Calculated properties

According to PBE, zinc-blende InSb in F-43m has a cell parameter a of 6.638 Å, a ρ_calc of 5.372 g/cc, a mean nearest-neighbour distance of 2.874 Å and an average distance from In to its 4 nearest neighbors of 2.874 Å. In the lab, it shows a = 6.479 Å (zincblende) and a density of 5.775 g/cm³ (cubic, 300 K).

At the HSE06 level, wolframite-type MnMoO4 in No. 13 (remark: doubtful) shows a computed widest gap in the density of states around EF of 1.594 eV.

At the PBE+D3(BJ) level, a sheet of YInCl2 in R3m (2 layers) shows a cleaving energy of 0.26 J m-2.

At the r²SCAN level, a germanium-on-indium substitution (Ge_{In}) in tetragonal Ga1 Hg1 In1 Te4 in No. 82 (1 of 5 replaced) shows a cell parameter a of 6.342 Å, a c lattice constant of 12.06 Å, an average nearest-neighbor distance at the 4-coordinate dopant site of 2.730 Å and a ΔV/V (per-atom volumes) of -0.600 %.

According to PBEsol, a neutral Ge-on-Ga antisite (site 1 of 2) in MgGa2GeN4 in I-4 (40-atom cell) has an average outward breathing displacement of the defect's nearest neighbours of -0.057 Å and a maximum host-atom displacement of 0.057 Å.

At the PBE level, Na2TaNbO6 in Fm-3m shows a ΔHf of -2.56 eV/atom.

At the r2SCAN+D3(BJ) level, monoclinic Al1 Ga4 In1 S3 Se3 in No. 8 shows an average distance from In to its 4 nearest neighbors of 2.569 Å and an average distance from Al to its 4 nearest neighbors of 2.360 Å.

At the MACE-MPA-0 (machine-learned potential) level, the (110) surface of Mg2CdZnO4 in P4mm (4.4 Å film) shows a specific surface energy of 0.64 J m-2.

According to PBEsol, Fe substituting for Ag in Ag in Fm-3m (12.5% Fe) has a total spin moment ms of the cell of 3.078 μB and a highest spin magnetic moment among all atomic sites of 2.905 μB.

At the AM05 level, a phosphorus-on-sulfur substitution (P_{S}) (site 2 of 4) in monoclinic ordered ZnS0.8Te0.2 in No. 8 (1 of 12 replaced) (remark: doubtful: it includes the strain energy of another functional's geometry) shows a substitution energy of 1.92 eV.

At the GLLB-SC level, a nanosheet of ordered Sn0.25Ge0.75SSe shows a computed bandgap energy of 0.73 eV.

According to PBE+D3(BJ), a sheet of VSnS3Se in Cm (1 layer) has a cleaving energy of 0.41 J m-2.

According to PBEsol, the (001) surface of TiO2(B) in C2/m (18.8 Å film) has a valence band maximum below the vacuum level of 7.01 eV. Experiment gives TiO2 (P42/mnm) an ionisation energy of 7.36 eV (single crystal, (001) face, photoelectron spectroscopy).

According to PBE, monoclinic Mo2 S3 Se3 W1 in No. 8 has a hole effective mass (harmonic mean over directions) of 0.809 m_0.

At the rev-vdW-DF2 level, a nanosheet of trigonal Se1 Te1 W1 in No. 164 (1L) (remark: doubtful) shows an E_vac − E_CBM of 4.09 eV.

At the r²SCAN level, rhombohedral C1 N1 Nb1 Ta1 in No. 160 shows an electronic density of states near the Fermi level (within about 0.4 eV) of 0.282 states/eV per atom.

According to r2SCAN+rVV10, the (010) facet of orthorhombic ordered Hf0.5Ti0.5N in No. 59 (slab thickness = 4.4 Å) has an electronic density of states near the Fermi level (within about 0.2 eV) of 0.431 states/eV per atom.

According to PBEsol, rhombohedral As3 Sn4 in No. 166 has a cell volume per atom of 24.6 Å³ per atom. Experiment gives it a volume of 24.76 Å³/atom (diffraction).

At the PBEsol level, a sheet of Sb3In2GaSe6Te3 (remark: doubtful) shows an E_vac − E_CBM of 4.20 eV.

At the PBE level, the (110) surface of zinc-blende MgSe in F-43m (10.5 Å film) shows an E_vac − E_CBM of 3.48 eV.

According to PET-OMat-S (machine-learned potential), a neutral niobium-on-hafnium antisite defect (Nb_{Hf}) in trigonal C3 Hf1 Nb1 Ti1 in No. 156 (pure-element reservoirs, 24-atom supercell) has an E_form of 0.86 eV.

At the PBE level, rhombohedral B1 Nb1 Si1 Zr1 in No. 160 shows a cell parameter a of 3.405 Å, a c lattice constant of 18.76 Å, a ρ_calc of 5.898 g/cc, a mean nearest-neighbour distance of 2.420 Å and a shortest interatomic distance d_min of 2.328 Å.

According to PBE, the (001) facet of rock-salt ZrN (slab thickness = 9.1 Å) has a workfunction of 2.14 eV. Experiment gives ZrN (Fm-3m) a work function of 3.9 eV.

According to PBE, the (010) surface of VCoCu in Imm2 (3.5 Å film) (remark: doubtful: it includes the strain energy of another functional's geometry) has a specific surface energy of 2.85 J m-2.